crystal & space group & case & functional & volume per atom [A^3/atom] & experiment \\
\hline
Cd2SeSO8 & No. 6 & +2% biaxial strain in the (001) plane & PBE & 14.1 & - \\
diamond-cubic Ge & Fd-3m & - & PBE & 24.2 & volume = 22.63 Å³/atom (298 K, diffraction) \\
Ga2NP & No. 156 & +1.5% uniaxial strain along [11-20] & PET-OMat-S (machine-learned potential) & 16.2 & - \\
SnPbSi2O8 & Imm2 & at 5 GPa & PBEsol & 10.2 & - \\